## MoTe2 (P21/m), +3% biaxial strain in the (001) plane
LDA results
volume per atom: 25.4 Å^3/atom
lab value: unstrained MoTe2 (P63/mmc): volume 24.96 Å³/atom (diffraction)

## GaAlSb2 (P3m1), -1% biaxial strain in the (10-10) plane
PET-OMAD-S (machine-learned potential) results
volume per atom: 28.4 Å^3/atom

## Hf<sub>3</sub>TiO<sub>8</sub> (Amm2)
SevenNet-l3i5 (machine-learned potential) results
volume per atom: 11.0 Å^3/atom

## Ga5AlP4As2 (Cm)
PBEsol results
volume per atom: 21.0 Å^3/atom

## Ir
PW91 results
volume per atom: 14.5 Å^3/atom
lab value: volume 14.15 Å³/atom (diffraction)

## IrNi<sub>3</sub>Si<sub>4</sub> (Pm), +0.75% (010) biaxial strain
PBEsol results
volume per atom: 12.5 Å^3/atom

## SiSn (P63mc)
PBEsol results
volume per atom: 26.9 Å^3/atom

## Pb<sub>2</sub>O<sub>3</sub> (P2<sub>1</sub>/c)
PBE results
volume per atom: 16.4 Å^3/atom
lab value: volume 15.28 Å³/atom (diffraction)

## In<sub>2</sub>PAs (P-4m2)
LAK results
volume per atom: 28.2 Å^3/atom

## BaCaTi<sub>2</sub>O<sub>6</sub> (Cm)
PBEsol results
remark: doubtful: it relaxed to a cell whose proportions differ from the given one's by over 8%
volume per atom: 12.1 Å^3/atom

## Ca2ZnBi2 (Ibam)
PBE results
volume per atom: 30.5 Å^3/atom

## Pb<sub>5</sub>SnS<sub>4</sub>Se<sub>2</sub> (P1)
PET-OMat-S (machine-learned potential) results
volume per atom: 27.7 Å^3/atom

## Ti<sub>2</sub>NbVN<sub>4</sub> (C2/m), -0.8% (100) biaxial strain
PBEsol results
volume per atom: 9.3 Å^3/atom

## YAg<sub>4</sub>In (F-43m)
PET-OMat-S (machine-learned potential) results
volume per atom: 20.6 Å^3/atom

## GeSi2O6 (C2), +2% uniaxial strain along [001]
PET-OMAD-S (machine-learned potential) results
volume per atom: 13.3 Å^3/atom

## PdGe (P2<sub>1</sub>3)
MACE-MPA-0 (machine-learned potential) results
volume per atom: 16.0 Å^3/atom
lab value: PdGe (Pnma): volume 15.75 Å³/atom (diffraction)

## GeSi<sub>3</sub>O<sub>8</sub> (C2), -1% (001) biaxial strain
PBE results
volume per atom: 15.1 Å^3/atom

## cinnabar HgTe
PET-OMat-S (machine-learned potential) results
volume per atom: 33.8 Å^3/atom
lab value: HgTe (F-43m): volume 33.85 Å³/atom (diffraction)

## B2 NiMn (Pm-3m), uniaxial strain ε = -4.5% along [111]
revPBE results
volume per atom: 12.4 Å^3/atom
lab value: unstrained NiMn (Pm-3m): volume 13.23 Å³/atom (diffraction)

## ScTaCl<sub>8</sub> (P2)
PBE+D3(BJ) results
volume per atom: 26.6 Å^3/atom

## full-Heusler NbFe2Al (Fm-3m)
SevenNet-0 (machine-learned potential) results
volume per atom: 13.0 Å^3/atom

## C15 CaPd<sub>2</sub>, 12 GPa
revTPSS results
volume per atom: 17.0 Å^3/atom

## Pt<sub>3</sub>CoSi<sub>4</sub> (P2<sub>1</sub>/m)
PBEsol results
volume per atom: 14.0 Å^3/atom

## rutile HfO<sub>2</sub> (P4<sub>2</sub>/mnm), +2% (001) biaxial strain
PBE results
volume per atom: 13.1 Å^3/atom
lab value: unstrained HfO2 (P21/c): volume 11.53 Å³/atom (diffraction)